DFT results

SrHg6Te [Cmcm] | r²SCAN+rVV10 | mean atomic volume 28.2 Å³ per atom
ordered Cs0.5Rb0.5Au [#166] | r²SCAN+rVV10 | mean atomic volume 42.6 Å³ per atom
ThRhP [P63/mmc] | DFT-r2SCAN | mean atomic volume 19.7 Å³ per atom
KRh2Sb2 [I4/mmm] | r²SCAN+rVV10 | mean atomic volume 24.6 Å³ per atom
aluminium diboride [#191] | DFT-r2SCAN | mean atomic volume 8.4 Å³ per atom
Ag2SrP2 [#139] | DFT-r2SCAN | mean atomic volume 20.1 Å³ per atom
AlBeIr [#129] | DFT-r2SCAN | mean atomic volume 12.1 Å³ per atom
TlSrLi2 [#225] | DFT-PBE | mean atomic volume 25.1 Å³ per atom
BNH2 [#160] | r²SCAN+rVV10 | mean atomic volume 6.1 Å³ per atom [observed: BNH2 (P43212): volume = 10.14 Å³/atom (diffraction)]
Cd2Rb [#74] | DFT (LDA) | mean atomic volume 30.0 Å³ per atom
TeCl2 [Pnn2] | r²SCAN+D4 | mean atomic volume 29.8 Å³ per atom
Zr3GeO8 [#215] | DFT-r2SCAN | mean atomic volume 10.8 Å³ per atom [observed: Zr3GeO8 (I-42m): volume = 10.91 Å³/atom (diffraction)]
AuI2Cl [#113] | DFT (LDA) | mean atomic volume 30.6 Å³ per atom
elemental selenium [#61] | rev-vdW-DF2 | mean atomic volume 26.9 Å³ per atom [observed: Se (P21/c): volume = 30.13 Å³/atom (diffraction)]
WZn3O6 [#146] | r²SCAN+U | mean atomic volume 10.7 Å³ per atom
ZnLiSbO4 [#74] | DFT-r2SCAN | mean atomic volume 11.0 Å³ per atom